DFT results

We ran DFT-PBE on monoclinic CoPtNi2 (C2/m) and found that its a is 8.502 Å, its cell parameter along the b axis is 2.632 Å, its c-axis lattice parameter is 4.474 Å, its density is 12.54 g cm⁻³, its nearest-neighbor distance averaged over all atoms is 2.531 Å and its lattice angle β of the conventional cell is 100.6 degrees.
When orthorhombic VNbO4 (Pmma) (-1.5% uniaxial strain along [010]) is calculated with DFT-PBE, the total magnetic moment per atom is 0.27 μ_B/atom.
When monoclinic RbK5I6 (C2/m) is calculated with PBE+D3(BJ), the average volume per atom is 43.6 Å3/atom.
We ran DFT-PBE on a sheet of VSe2 (remark: without LO-TO splitting) and found that its ω_max(Γ) is 340 cm^-1.
We ran WC on monoclinic Sn3GeSi2N8 (C2) (+0.8% uniaxial strain along [010]) and found that its hole effective mass mh* harmonically averaged over directions is 1.502 m0.
When Ba2TiSnO6 (Pmm2) (-0.75% biaxial strain in the (001) plane) is calculated with rigid-ion Morse (force field) (remark: doubtful), the total energy per atom referenced to zero strain is 1.272 meV atom⁻¹ and the mean in-plane stress σ∥ (positive = tensile) is -2.054 GPa.
When α-Si3N4 (P31c) (+1% biaxial strain in the (0001) plane) is calculated with MACE-MPA-0 (machine-learned potential), the average volume per atom is 10.8 Å3/atom. Experimentally, unstrained Si3N4 (P31c) has a volume of 10.49 Å³/atom (diffraction).
We ran DFT-PBE on MnP-type PdSi (Pnma) (+1.5% biaxial strain in the (001) plane) and found that its electronic DOS in a window of about ±0.2 eV centered on the Fermi energy is 0.290 states/eV per atom, its total energy per atom referenced to zero strain is 3.950 meV atom⁻¹ and its mean in-plane stress σ∥ (positive = tensile) is 2.692 GPa.
We ran PET-OMat-S (machine-learned potential) on trigonal Fe2Ni3 (P-3m1) (-3% biaxial strain in the (0001) plane) and found that its average volume per atom is 10.3 Å3/atom.
When NaAgNb2O6 (R3) (at 2 GPa) is calculated with DFT-PBE, the calculated direct band gap is 2.056 eV.
When Ge2NF (Pmn21) is calculated with DFT-PBE, the CBM effective mass is 0.27 m0.
We ran DFT-r2SCAN on Cu2ZnSnSe4 (I-42m) and found that its a is 5.690 Å, its c-axis lattice parameter is 11.42 Å, its density is 5.631 g cm⁻³, its nearest-neighbor distance averaged over all atoms is 2.439 Å, its d_min(Se–first shell) is 2.409 Å and its maximum distance from Se to its first-shell neighbors is 2.586 Å. Measurements on it find a = 5.681, c = 11.34 Å (stannite, 300 K) and a density of 5.67 g/cm³ (stannite, 298 K).
When monoclinic HfPtSe4 (P2/m) is calculated with rev-vdW-DF2, the average volume per atom is 23.2 Å3/atom.
We ran DFT-PBE on Cu2NiIn (F-43m) (at 10 GPa) and found that its a is 5.928 Å, its density is 9.584 g cm⁻³, its nearest-neighbor distance averaged over all atoms is 2.567 Å and its mean bond length between the In site and its 8 nearest neighbours is 2.567 Å.
When 2H-molybdenum ditelluride (+2% biaxial strain in the (0001) plane) is calculated with DFT (LDA), the average volume per atom is 25.5 Å3/atom. Experiment gives unstrained MoTe2 (P63/mmc) a volume of 24.96 Å³/atom (diffraction).
When a 2D form of CdCl2 (cadmium chloride) (+1.6% biaxial strain in its plane) is calculated with DFT-PBEsol, the ionization potential is 7.98 eV.